First-principles data

Q: What does HSE06 hybrid DFT give for Pt substituting for V in Ca3V2O8 (C2/m) (1 in 8)?
A: The computed widest gap near the Fermi level is 2.114 eV, the computed gap between filled and empty levels is 2.114 eV, the net spin moment of the cell is 3 μB and the largest spin moment on one atom is 1.037 μB.
Experimentally, undoped Ca3V2O8 (R3c) has an optical gap of 3.55 eV (powder, UV-vis diffuse reflectance onset).

Task: estimate the HSE06 hybrid DFT result for a S substitutional on P (site 2 of 2) in In₃Al₄P₂As₅ (P1, no. 1) (substituted fraction x = 1/4).
Answer: computed widest gap near the Fermi level 1.663 eV and computed gap between filled and empty levels 0.000 eV

Task: estimate the HSE06 hybrid DFT result for ordered AgGaSe₀.₅Te₁.₅ (C2, no. 5).
Answer: computed widest gap near the Fermi level 1.224 eV and computed gap between filled and empty levels 1.224 eV

Q: What does HSE06 hybrid DFT give for a S substitutional on Se (site 2 of 6) in MgCd₂Se₃ (magnesium cadmium selenide) (Cm, no. 8) (substituted fraction x = 1/12)?
A: The computed widest gap near the Fermi level is 2.058 eV and the computed gap between filled and empty levels is 2.058 eV.

Q: What does HSE06 hybrid DFT give for CaGeO₃ wollastonite (P-1, no. 2)?
A: The computed widest gap near the Fermi level is 5.433 eV and the computed gap between filled and empty levels is 5.433 eV.

Q: What does DD-RSH-CAM give for the neutral Ba vacancy in Ba₃ZnO₄ (barium zinc oxide) (R-3c, no. 167) (32-atom host supercell) (remark: doubtful)?
A: The computed widest gap near the Fermi level is 2.748 eV.

Q: What does HSE12s give for the neutral In vacancy (6-fold site) in Ba₂In₂O₅ (barium indium oxide) (Pmm2, no. 25) (36-atom host supercell) (remark: doubtful)?
A: The computed widest gap near the Fermi level is 0.858 eV.
Experiment gives Ba2In2O5 (Ima2) an optical gap of 2.94 eV (at an unstated temperature, by diffuse reflectance spectroscopy, on a polycrystal).

Q: What does HSE06 hybrid DFT give for a neutral Hg antisite on the Cd site (site 2 of 2) in Cd₂HgZn₃S₆ (cadmium mercury zinc sulfide) (Pm, no. 6) (24-atom host supercell)?
A: The computed widest gap near the Fermi level is 1.840 eV and the computed gap between filled and empty levels is 1.840 eV.